In the lab, AgNbO3 (Pbcm) shows a = 5.546, b = 5.603, c = 15.636 Å (292 K, diffraction, on the paper's own axes). When AgNbO3 (Pbcm) is calculated with r²SCAN, the cell parameter a is 5.576 Å, the lattice constant b is 5.635 Å and the unit-cell edge length c is 15.591 Å.